According to rev-vdW-DF2, neutral Va_Ge in trigonal Sc2Ge2Te5 (P-3m1) (36-atom simulation cell, with respect to the elemental phases) (remark: doubtful) has a formation energy E_f of 0.3 eV.
At the PBE level, the (010) surface of Si2N2O (Cmc21) (8.3 Å film) shows a specific surface energy of 2.0 J/m^2.
According to PET-OMat-S (machine-learned potential), monoclinic ordered NiGe0.5Si0.5 (P21) has a formation energy from the elements of -0.3 eV per atom.
According to PW91, a (0001) thin film of Li (with a thickness of about 10 Å) has a density of states within about 0.2 eV of the Fermi energy of 0.515 states/eV per atom.
According to HSE06, the (001) face of monoclinic LuGaO3 (C2/m) (thickness t = 11.9 Å) has a computed band-gap energy of 3.2 eV.
According to revPBE+D3(BJ), Hg_In in zincblende InP (1/16 substitution) (remark: doubtful: it includes the strain energy of another functional's geometry) has a substitution energy of 1.5 eV.
At the r2SCAN level, Ga3Al3As4P2 (P1) shows a hole conductivity effective mass (directional harmonic mean) of 0.235 m0 and a ΔE_mix vs. Cm GaAlAs2 and Cm GaAlP2 of 1.122 meV per atom.
At the PET-MAD-S 1.6 (machine-learned potential) level, neutral Va_Te (site 3 of 7) in trigonal GeBi3SbTe7 (P3m1) (36-atom simulation cell, with respect to the elemental phases) (remark: doubtful: it includes the strain energy of another functional's geometry) shows a formation energy E_f of 1.4 eV.
At the AM05 level, a vanadium-for-tungsten substitution (6-fold site) in monoclinic CdZnW2O8 (P2) (1/4 substitution) (remark: doubtful) shows a total magnetic moment per cell of 0.917 μB.
At the PBE level, monoclinic Li4HfZrO6 (C2) shows a calculated density of 5.308 g/cm3, a mean nearest-neighbour distance of 2.073 angstrom, a cell parameter a of 5.443 angstrom, a lattice parameter b of 9.037 angstrom, a c-axis length of 5.430 angstrom and a β (conventional cell) of 112.8 deg.
According to PBEsol, the (11-20) face of trigonal AgCuAl (P3m1) (thickness t = 4.2 Å) has an E_vac − EF of 4.5 eV.
At the r2SCAN level, the (110) face of orthorhombic FeNiB (Fmmm) (thickness t = 5.3 Å) shows a density of states within about 0.2 eV of the Fermi energy of 0.569 states/eV per atom, a spin polarization near EF of -46.99 % and a largest atomic spin magnetic moment of 3.002 μB.
According to SevenNet-l3i5+D3(BJ) (machine-learned potential), CdO (F-43m) has an average volume per atom of 17 Å³ per atom. Measurements on CdO (Fm-3m) find a volume of 12.94 Å³/atom (diffraction).
At the HSE06 level, a sheet of In3GaSe4 (Pm) (2 layers) shows a computed lowest direct band-gap energy E_dir of 1.871 eV.
At the LDA level, the (100) face of orthorhombic In2GaP2As (Imm2) (thickness t = 6.2 Å) shows an electron affinity of 4.8 eV.
At the LDA level, a sheet of PbZrBr6 (P312) (3 layers) shows an electron affinity of 4.5 eV.